DFT results

At the HSE level, ordered CdS<sub>0.5</sub>Se<sub>0.5</sub> (P-4m2) shows a calculated band gap of 1.70 eV.

According to r²SCAN, CaRhSn<sub>5</sub> (P4/mmm) has a volume of 24.3 Å³/atom.

According to SevenNet-l3i5 (machine-learned potential), dihafnium sulfide (P6<sub>3</sub>/mmc) (-1.2% uniaxial strain along [11-20]) has a volume of 19.4 Å³/atom.

According to r²SCAN, Zr<sub>2</sub>TiZn (P4/mmm) (remark: doubtful: it relaxed to a cell whose proportions differ from the given one's by over 8%) has a volume of 19.6 Å³/atom.

According to SevenNet-l3i5+D3(BJ) (machine-learned potential), Cu<sub>2</sub>GaBSe<sub>4</sub> (I-4) has a shear modulus (Hill average) of 24.34 GPa, a Young's modulus (Hill average) of 65.43 GPa, an elastic constant C11 of 91.79 GPa, an elastic constant C12 of 60.29 GPa, an elastic constant C13 of 58.52 GPa and an elastic constant C33 of 90.94 GPa.

At the r2SCAN+rVV10 level, VAu<sub>3</sub> (I4/mmm) (remark: not the ground state) shows a formation energy of -0.05 eV/atom.

At the r²SCAN level, ordered Zr<sub>2</sub>In<sub>0.5</sub>Ga<sub>0.5</sub> (I422) shows a formation energy of -0.38 eV/atom.

According to HSE, sodium tetraselenophosphate (Pmn2<sub>1</sub>) has a volume of 30.3 Å³/atom.

At the HSE06+D3 level, C5N4 (R3c) (at 0.5 GPa) (remark: without LO-TO splitting) shows a highest zone-center phonon frequency of 2451 cm-1.

At the SCAN level, β-Sn (I41/amd) shows a volume of 27.5 Å³/atom. In experiments on it, the volume is 27.05 Å³/atom (diffraction).

At the r²SCAN level, Cr2Ga (I4/mmm) shows a density of states within about 0.2 eV of the Fermi level of 0.787 states/eV per atom and a mean Fermi velocity of 3.021 10⁵ m/s.

At the rSCAN level, NaAlSe<sub>2</sub> (C2) (remark: doubtful: it includes the strain energy of another functional's geometry) shows a formation energy of -1.19 eV/atom.